Calculated properties

CaNi$_{3}$(P$_{2}$O$_{7}$)$_{2}$ (P2$_{1}$/c) by r²SCAN+U => highest spin moment in any atom-centred sphere 1.74 μB, splitting between spin-up and spin-down bands averaged over the top 1 eV of filled states 0.014 eV, average spin splitting in the lowest 1 eV of unoccupied states 0.003 eV, altermagnetic stabilisation energy, min E$_{other}$ − min E$_{AM}$ 0.6 meV per magnetic atom [observed: ordered moment = 1.96 μB (monoclinic trimer chain, for Ni, 1.5 K, powder neutron diffraction)]
CsUO$_{3}$Br (P2$_{1}$/m) by r²SCAN+rVV10 => shear modulus 16.0 GPa, Young's modulus 40.4 GPa, Poisson's coefficient ν 0.26, theoretical density 5.89 g/cm^3, K 25.8 GPa, universal anisotropy index A^U 2.0
CaLaPdSi$_{2}$ (C2/m) by DFT (r2SCAN) => interband ε$_{2}$ averaged over 800–2500 nm 22
C15H18N2O4S (P-1) by r²SCAN+rVV10 => avg. Bader vol. (C) 9.4 Å3, avg. Bader vol. (H) 6.0 Å3, avg. Bader vol. (O) 18.1 Å3, avg. Bader vol. (N) 13.0 Å3, avg. Bader vol. (S) 5.5 Å3